Calculated properties

1. olivine-type Mg2GeSe4: r²SCAN atomic volume 24 Å³ per atom
2. rhombohedral Ag5Zn3Al3 (space group #160): r²SCAN atomic volume 16 Å³ per atom
3. triclinic Ru3Os6Ga3Al3GeSi8 (space group #2): r²SCAN atomic volume 14 Å³ per atom
4. TaWGe (space group P-62m): r²SCAN atomic volume 16 Å³ per atom
5. tetragonal CdGa2SnP4 (space group #82): HSE06+D3 atomic volume 22 Å³ per atom
6. trigonal Mg4VO5 (space group #164): r2SCAN+U atomic volume 9 Å³ per atom
7. rhombohedral Mn4FeTe5 (space group #166): r²SCAN atomic volume 24 Å³ per atom
8. rhombohedral ScTi2B4N (space group #160): r²SCAN atomic volume 9 Å³ per atom
9. monoclinic SnMo2O8 (space group #5): vdW-DF3-opt2 atomic volume 13 Å³ per atom
10. monoclinic Ba3ScN3 (space group #12): r²SCAN atomic volume 22 Å³ per atom
11. ZnGa2TiN4 (space group I-42m): HSE06 atomic volume 12 Å³ per atom
12. AgO (space group P42/mmc): HSE06 atomic volume 15 Å³ per atom; vs measured: AgO (C2/c): volume 13.33 Å³/atom (diffraction)
13. Pt2Te (space group Cmcm): r2SCAN+D4 atomic volume 21 Å³ per atom
14. tetragonal palladium(II) oxychloride (space group #141): r²SCAN atomic volume 20 Å³ per atom
15. hexagonal NbWC2 (space group #187): r²SCAN atomic volume 11 Å³ per atom
16. magnesite (MgCO3) (space group R-3c): rev-vdW-DF2 atomic volume 9 Å³ per atom; vs measured: volume 9.31 Å³/atom (diffraction)
17. tetragonal NaBiSe2 (space group #92): r2SCAN+rVV10 atomic volume 26 Å³ per atom
18. α-samarium metaborate: r²SCAN atomic volume 10 Å³ per atom; vs measured: volume 10.00 Å³/atom (diffraction)
19. Zn3As2 (space group Pnn2): r2SCANh atomic volume 19 Å³ per atom; vs measured: Zn3As2 (Pn-3m): volume 19.61 Å³/atom (diffraction)
20. GaAl2Si4As3 (space group R3m): r2SCANh atomic volume 22 Å³ per atom
21. ScIn(BO3)2 (space group R-3): r²SCAN atomic volume 10 Å³ per atom
22. orthorhombic Ti23MoN25Br12F11 (space group #25): r2SCAN+rVV10 atomic volume 16 Å³ per atom
23. trigonal Al2SeO6 (space group #162): r²SCAN atomic volume 9 Å³ per atom
24. cubic hafnia (space group #205): r²SCAN atomic volume 11 Å³ per atom; vs measured: HfO2 (P21/c): volume 11.53 Å³/atom (diffraction)
25. cubic FeNi7 (space group #225): r²SCAN atomic volume 11 Å³ per atom
26. LaBe2B2O6F (space group Pmn21): r2SCAN+rVV10 atomic volume 9 Å³ per atom
27. rhombohedral bismuth arsenide (space group #160): r2SCAN+rVV10 atomic volume 28 Å³ per atom
28. triclinic Hg2WO5 (space group #1): r²SCAN atomic volume 19 Å³ per atom
29. cubic HgSeS (space group #198): r2SCAN+rVV10 atomic volume 24 Å³ per atom
30. chalcopyrite GaAlN2: r²SCAN atomic volume 11 Å³ per atom
31. tetragonal Be2SiC2 (space group #115): r²SCAN atomic volume 8 Å³ per atom
32. orthorhombic K5Sr2O2 (space group #63): r²SCAN atomic volume 50 Å³ per atom